r²SCAN predicts that orthorhombic MgZnSe<sub>2</sub> (Pmn2<sub>1</sub>, No. 31) has a calculated least direct gap of 2.49 eV.
r²SCAN gives cubic SnTe<sub>3</sub>O<sub>8</sub> (Ia-3, No. 206) a volume of 14.9 Å³ per atom. In experiments on SnTe3O8 (Ia-3), the volume is 14.42 Å³/atom (diffraction).
r²SCAN gives tetragonal Ba<sub>3</sub>In<sub>2</sub>O<sub>6</sub> (I4/mmm, No. 139) a net magnetic moment of 0.00 μB per atom.
r²SCAN gives the V<sub>Ta</sub>[0] defect in cubic LuTaRu<sub>2</sub> (Fm-3m, No. 225) (μ_Ta at the Ta-rich limit) a formation energy of 3.11 eV.
a search for surface states (r2SCAN) predicts that MgZnO2 (Pna21) (face: (1 0 0), atoms: as cut) has a calculated gap at the face of 1.86 eV.
r2SCAN+rVV10 gives PdSe (P42/m) (remark: with most of the surface rearranged) an elongation of the equilibrium shape of 1.04, a flatness of the equilibrium shape of 1, a share of the equilibrium shape on its main form of face of 23 %, a mean surface energy of the equilibrium shape of 0.969 J/m², a formation energy of a 5 nm particle of -0.231 eV per atom and a sphericity of the equilibrium shape of 0.98.
HSE06 predicts that monoclinic Mg<sub>2</sub>CdS<sub>3</sub> (Cc, No. 9) has a calculated least direct gap of 3.64 eV.
HSEsol predicts that monoclinic Cs<sub>16</sub>Hg<sub>7</sub>BeI<sub>8</sub>Br<sub>24</sub> (Cm, No. 8) has a net magnetic moment of 0.00 μB per atom.
r²SCAN gives Li2Pt3B (P4332) a formation energy of -0.60 eV per atom.
r2SCAN+U ΔSCF gives orthorhombic BaMg<sub>2</sub>O<sub>3</sub> (Immm, No. 71) a Stokes shift of Ce³⁺ of 0.18 eV.
r²SCAN gives Y2Al3Si (Pmm2) a net magnetic moment of 0.00 μB per atom.
r²SCAN gives rhombohedral Mg<sub>2</sub>Co<sub>3</sub>Si (R-3m, No. 166) a bulk modulus of 129 GPa.
r²SCAN predicts that monoclinic Ca<sub>47</sub>FeSn<sub>16</sub>O<sub>16</sub> (Cm, No. 8) has a volume of 22.3 Å³ per atom.
r²SCAN gives monoclinic Pb<sub>24</sub>O<sub>47</sub>F (Pm, No. 6) (nonmagnetic calculation) a density of 9.85 g/cm³, a cohesive energy of 3.74 eV/atom and a states at Fermi level of 0.026 per eV per atom.
r2SCAN+rVV10 predicts that cubic Cs<sub>4</sub>SiTe<sub>4</sub> (P-43n, No. 218) has a bulk modulus of 15 GPa.
r²SCAN gives tetragonal TaBO<sub>4</sub> (I4<sub>1</sub>/amd, No. 141) a Fröhlich coupling α of the electrons of 3.81, a Fröhlich coupling α of the holes of 2.40, a binding of the holes' large polaron of 237.7 meV, a mass of the holes' large polaron of 3.257 mₑ, an electronic permittivity behind the polarons of 4.78 and a static permittivity behind the polarons of 14.3.